rhombohedral indium gallium zinc oxide (InGaZnO4) (R3m), (11-20)-oriented surface, 6.6-Å-thick slab by PBEsol -> valence band maximum below the vacuum level 6.4 eV
Janus SnSSe (P3m1), ultrathin sheet, 3 ML by SCAN (remark: doubtful) -> valence band maximum below the vacuum level 6.7 eV
orthorhombic TiPtSi2 (100) (Pmn2_1), 3.6-Å-thick slab by PBE -> valence band maximum below the vacuum level 3.9 eV
rhombohedral MgZnSe2 (10-10) (R-3m), 7.7-Å-thick slab by r2SCAN -> valence band maximum below the vacuum level 5.3 eV
anhydrite (CaSO4) (Cmcm), (001) surface, 10.5 Å film by PBEsol -> valence band maximum below the vacuum level 7.2 eV
α-elemental tin (110), film thickness: 4.7 Å, termination: H by PBE -> valence band maximum below the vacuum level 4.9 eV
orthorhombic Mg2ZnO3 (010) (Immm), 8.5-Å-thick slab by PBEsol -> valence band maximum below the vacuum level 5.0 eV
GaAsP2Se6 (R3), sheet, 4 layers by r2SCAN+rVV10 (remark: doubtful) -> valence band maximum below the vacuum level 5.2 eV
InGaSb2 (P3m1), (11-20) surface, 6.7 Å film by PBE -> valence band maximum below the vacuum level 4.9 eV
rhombohedral BAlP2 (11-20) (R3m), 7.0-Å-thick slab by PBEsol -> valence band maximum below the vacuum level 5.4 eV
magnesium monoxide (MgO), film with its surfaces parallel to the (10-10) planes, around 14 Å in thickness by HSE06@PBE -> valence band maximum below the vacuum level 6.8 eV
zinc telluride (ZnTe), (110)-oriented surface, 8.7-Å-thick slab by PBEsol -> valence band maximum below the vacuum level 5.3 eV; vs lab value: ionisation energy = 5.76 eV ((110) face)
zinc(II) fluoride (ZnF2), film with its surfaces parallel to the (001) planes, thickness of about 8 Å, with substitution of the outermost Zn by Mg by PBEsol -> valence band maximum below the vacuum level 7.0 eV
BiInS3, ultrathin sheet by HSE06@PBE (remark: doubtful) -> valence band maximum below the vacuum level 6.6 eV
trigonal B3N2P (11-20) (P3m1), 5.5-Å-thick slab by r2SCAN -> valence band maximum below the vacuum level 5.4 eV
LaLuO3 (Pnma), (100) surface, 5.9 Å film by LDA -> valence band maximum below the vacuum level 5.5 eV
tetragonal ZrOSe (100) (P4/nmm), 7.3-Å-thick slab by PBE -> valence band maximum below the vacuum level 5.1 eV
monoclinic Sb4S3Te3 (Cm), ultrathin sheet, 1L nanosheet by vdW-DF-C09 (remark: doubtful) -> valence band maximum below the vacuum level 5.0 eV
orthorhombic diniobium pentoxide (Nb2O5) (Pmmn), (010)-oriented surface, 19.3-Å-thick slab by PW91 -> valence band maximum below the vacuum level 5.9 eV; vs lab value: Nb2O5 (phase not stated): ionisation energy = 7.79 eV
CdZn4Se5 (R3m), (11-20) surface, 8.1 Å film by SCAN -> valence band maximum below the vacuum level 6.0 eV
monoclinic Ge2SeTe (P2_1/m), ultrathin sheet, 1L nanosheet by r2SCAN+rVV10 -> valence band maximum below the vacuum level 4.5 eV
trigonal MgCdZn2S4 (11-20) (P3m1), 9.8-Å-thick slab by PBEsol -> valence band maximum below the vacuum level 6.0 eV
rhombohedral HgCdSeTe (11-20) (R3m), 9.1-Å-thick slab by SCAN -> valence band maximum below the vacuum level 5.5 eV
orthorhombic ZrTiN2I2 (Pmm2), ultrathin sheet, 1L nanosheet by r2SCAN+rVV10 (remark: doubtful) -> valence band maximum below the vacuum level 5.8 eV
CsCl-type CsH (Pm-3m), (110) surface, 16.3 Å film by PBE -> valence band maximum below the vacuum level 2.9 eV
monoclinic In3GaTe2Se2 (Cm), ultrathin sheet, 2 ML by HSE06 (remark: doubtful) -> valence band maximum below the vacuum level 5.6 eV
orthorhombic copper antimony disulphide (CuSbS2) (Pnma), (100)-oriented surface, 9.0-Å-thick slab by PBE+D3(BJ) -> valence band maximum below the vacuum level 5.1 eV; vs lab value: CuSbS2 (Pnma): ionisation energy = 4.98 eV (thermally treated, after in vacuo surface cleaning, residual Na and oxide, XPS)
trigonal CdZnO2 (11-20) (P3m1), 6.9-Å-thick slab by RPBE -> valence band maximum below the vacuum level 5.7 eV
trigonal Ga2PAs (11-20) (P3m1), 7.8-Å-thick slab by HSE06@PBE -> valence band maximum below the vacuum level 5.7 eV
rhombohedral diyttrium triselenide (Y2Se3) (R-3m), ultrathin sheet, 1L nanosheet by LDA -> valence band maximum below the vacuum level 6.9 eV
zinc-blende gallium mononitride (110) (F-43m), 8.0-Å-thick slab by PBE -> valence band maximum below the vacuum level 5.7 eV; vs lab value: GaN (P63mc): ionisation energy = 7.5 eV (p-type; sum of electron affinity and band gap)
orthorhombic titanium orthosilicate (TiSiO4) (Cmmm), (010)-oriented surface, 6.4-Å-thick slab by LDA -> valence band maximum below the vacuum level 8.2 eV